Computed values

Crystal; Space group; measured; Method; Volume [Å³ per atom]
BaRhN; P4/mmm; -; PBE+D3; 21.0
Li2PtH2; Immm; -; r²SCAN; 9.8
KTiO2; R-3m; -; r2SCAN+rVV10; 12.4
MnRhZn2; Fm-3m; -; r²SCAN; 13.6
BaIn2Pb2; I4/mmm; -; r²SCAN; 33.9
1T-PdSe2; P-3m1; PdSe2 (Pbca): volume 21.20 Å³/atom (diffraction); GGA-PBEsol; 19.2
KBrCl2; Pbca; -; r2SCAN+rVV10; 29.1
PtCd2; Fm-3m; -; r²SCAN; 21.6
AcNiSn3; Cmmm; -; r²SCAN; 25.6
Cs6OSe2; Fm-3m; -; r2SCAN+rVV10; 37.0
K2TeS2; Imm2; -; r2SCAN+rVV10; 28.4
Li9Cu5Si5; R3m; -; r²SCAN; 12.2